When Hf3Si2 [P4/mbm] is calculated with r²SCAN, the unit-cell edge length a is 7.006 Å, the length of lattice vector c is 3.655 Å, the volumetric mass density is 10.95 g/cc, the average distance from each atom to its closest neighbor is 2.622 Å and the minimum distance between any two atoms is 2.450 Å. When it is measured, a = 6.982 Å (powder, Debye-Scherrer X-ray diffraction) and the density is 10.92 g/cm³ (U3Si2 type).
We ran r²SCAN on Co substituting for B (CoB) in Tl3BS3 [P21/m, monoclinic] (1 out of 4) (remark: doubtful: it includes the strain energy of another functional's geometry) and found that its substitution energy E_sub is 1.4 eV.
When Na substituting for Zn in ilmenite-type ZnSiO3 [R-3] (1 in 8) is calculated with r2SCAN+D3(BJ)-ATM, the total spin magnetic moment of the cell is 1 Bohr magnetons and the max. atomic spin moment ms is 0.062 Bohr magnetons.
We ran r2SCAN+rVV10 on the (100) surface of Pd3InSn [C2/m] (19.4 Å film) and found that its work function is 4.3 eV.